Computed values

GGA-PBEsol run on VTiCN (P2/m) (remark: without LO-TO splitting) finished: ω_max(Γ) = 724 cm-1
GGA-PBEsol run on NiCoSe₂ (R-3m) (remark: without LO-TO splitting) finished: ω_max(Γ) = 319 cm-1
rVV10 run on SiSe₂ (Ibam), at 6 GPa (remark: without LO-TO splitting) finished: ω_max(Γ) = 484 cm-1 [experiment: SiSe2 (bulk chain structure of edge-sharing tetrahedra, Ibam) at ambient pressure: highest zone-centre phonon 515 cm⁻¹ (Raman)]
rVV10 run on CaTlSeCl (R3m) (remark: without LO-TO splitting) finished: ω_max(Γ) = 213 cm-1
MACE-MPA-0 (machine-learned potential) run on Ag₃GeS₄ (I-42m) (remark: without LO-TO splitting) finished: ω_max(Γ) = 311 cm-1
r²SCAN run on MgZn₅O₆ (P-3m1), at 3 GPa (remark: without LO-TO splitting) finished: ω_max(Γ) = 629 cm-1
r²SCAN run on CaGaAlS₄ (P4/nbm) (remark: without LO-TO splitting) finished: ω_max(Γ) = 498 cm-1
r²SCAN run on B7NP6 (I-4m2), -2.4% uniaxial strain along [001] (remark: without LO-TO splitting) finished: ω_max(Γ) = 891 cm-1
HSE run on V₂Mn (I4/mmm), -1% biaxial strain in the (110) plane (remark: without LO-TO splitting) finished: ω_max(Γ) = 406 cm-1
GGA-PBEsol run on MgPb₂S₂Se (I4/mmm), at 4 GPa (remark: without LO-TO splitting) finished: ω_max(Γ) = 299 cm-1
MACE-MPA-0 (machine-learned potential) run on WC-type NbN (P-6m2), +2.4% shear strain between [11-20] and [0001] (remark: without LO-TO splitting) finished: ω_max(Γ) = 555 cm-1
r²SCAN run on VF₃ (Pm-3m) (remark: without LO-TO splitting) finished: ω_max(Γ) = 545 cm-1
GGA-PBEsol run on L12 CrPd₃ (remark: not the ground state; without LO-TO splitting) finished: ω_max(Γ) = 231 cm-1
GGA-PBEsol run on altaite (PbTe), +1.5% uniaxial strain along [110] (remark: without LO-TO splitting) finished: ω_max(Γ) = 45 cm-1 [experiment: unstrained PbTe (rocksalt, Fm-3m): highest zone-centre phonon 25.81 cm⁻¹ (single crystal, 100 K, inelastic neutron scattering)]
HSE run on AlInGaBAs₄ (Pm), at 6 GPa (remark: without LO-TO splitting) finished: ω_max(Γ) = 626 cm-1
HISS run on LiC₂O₂ (C2/m), +2% biaxial strain in the (010) plane (remark: without LO-TO splitting) finished: ω_max(Γ) = 1948 cm-1
PET-MAD-S 1.6 (machine-learned potential) run on ordered Sc₀.₂₅In₀.₅Al₀.₂₅N (R-3m) (remark: without LO-TO splitting) finished: ω_max(Γ) = 690 cm-1
r²SCAN run on ordered TiRh₂Si₀.₅Ge₀.₅ (Cmmm) (remark: without LO-TO splitting) finished: ω_max(Γ) = 361 cm-1
MACE-MPA-0 (machine-learned potential) run on ZrRhPtPd (Pmmm) (remark: without LO-TO splitting) finished: ω_max(Γ) = 196 cm-1
GGA-PBEsol run on wurtzite CdS (P6₃mc), -2% uniaxial strain along [0001] (remark: without LO-TO splitting) finished: ω_max(Γ) = 298 cm-1 [experiment: CdS (F-43m): highest zone-centre phonon 246 cm⁻¹ (film, 4.1 nm, 100 K, in situ resonant Raman)]
PET-OMAD-S+D3(BJ) (machine-learned potential) run on MgZn₂Te₃ (Imm2) (remark: without LO-TO splitting) finished: ω_max(Γ) = 277 cm-1
GGA-PBEsol run on hexagonal Gd₂O₃ (P-3m1), -3.6% biaxial strain in the (10-10) plane (remark: without LO-TO splitting) finished: ω_max(Γ) = 488 cm-1 [experiment: unstrained Gd2O3 (Ia-3): highest zone-centre phonon 569 cm⁻¹ (powder, Raman)]
SevenNet-0 (machine-learned potential) run on Pb3Hf2O7 (I4/mmm) (remark: without LO-TO splitting) finished: ω_max(Γ) = 696 cm-1
MACE-MPA-0 (machine-learned potential) run on Hg2Zn2Se3Te (C2) (remark: without LO-TO splitting) finished: ω_max(Γ) = 188 cm-1
HISS run on SrYAl₄ (I-4m2) (remark: without LO-TO splitting) finished: ω_max(Γ) = 399 cm-1
rVV10 run on Ba₂SnI₆ (C2/m), on the lattice of Sr2SnI6 (remark: without LO-TO splitting) finished: ω_max(Γ) = 124 cm-1
r²SCAN run on Sr₃AsClBr₂ (P4/mmm) (remark: without LO-TO splitting) finished: ω_max(Γ) = 166 cm-1
r²SCAN run on Bi2S2Te (I4/mmm) (remark: without LO-TO splitting) finished: ω_max(Γ) = 293 cm-1
HSE06+D3(BJ) run on ZrTiSnS6 (P3m1), -1% uniaxial strain along [11-20] (remark: without LO-TO splitting) finished: ω_max(Γ) = 396 cm-1
GGA-PBEsol run on Zn₇Se₆Te (R3m) (remark: without LO-TO splitting) finished: ω_max(Γ) = 242 cm-1
PET-MAD-S 1.6 (machine-learned potential) run on Ti₄C₃N (P4/mmm) (remark: without LO-TO splitting) finished: ω_max(Γ) = 623 cm-1
r²SCAN run on MnNbPt2 (P4/mmm) (remark: without LO-TO splitting) finished: ω_max(Γ) = 214 cm-1